Calculated properties

[DFT-r2SCAN] In(NO3)3 (space group Cc): computed smallest direct band-gap energy Eg,dir = 3.82 eV
[DFT-HSE06] monoclinic Na2LiNpS4 (sodium lithium neptunium sulfide) (space group P2/m): computed smallest direct band-gap energy Eg,dir = 1.79 eV
[DFT-HSE06] triclinic TlRuBrCl6 (space group P1): computed smallest direct band-gap energy Eg,dir = 1.69 eV
[DFT-HSE06] monoclinic Cs6SI2Br2 (space group C2/m): computed smallest direct band-gap energy Eg,dir = 2.67 eV, computed band gap including spin-orbit coupling = 2.67 eV, computed direct gap Eg,dir with spin-orbit coupling included = 2.67 eV
[DFT-HSE06] monoclinic SrVN2 (strontium vanadium nitride) (space group P21/c): computed smallest direct band-gap energy Eg,dir = 1.48 eV, computed band gap including spin-orbit coupling = 1.46 eV
[DFT-HSE06] monoclinic Tl3BiSc2Se6 (thallium bismuth scandium selenide) (space group C2/m): computed smallest direct band-gap energy Eg,dir = 1.79 eV, computed band gap including spin-orbit coupling = 0.50 eV, computed direct gap Eg,dir with spin-orbit coupling included = 1.26 eV
[DFT-HSE06] TaIrGe (space group F-43m): computed smallest direct band-gap energy Eg,dir = 2.48 eV, computed band gap including spin-orbit coupling = 1.58 eV, computed direct gap Eg,dir with spin-orbit coupling included = 2.53 eV [measured: band gap 1.64 eV (cubic half-Heusler (LiAlSi-type), ceramic, 300 K, UV-vis diffuse reflectance)]
[DFT-HSE06] trigonal La3Al2RhO9 (lanthanum aluminum rhodium oxide) (space group P-3m1): computed smallest direct band-gap energy Eg,dir = 3.98 eV, computed band gap including spin-orbit coupling = 3.49 eV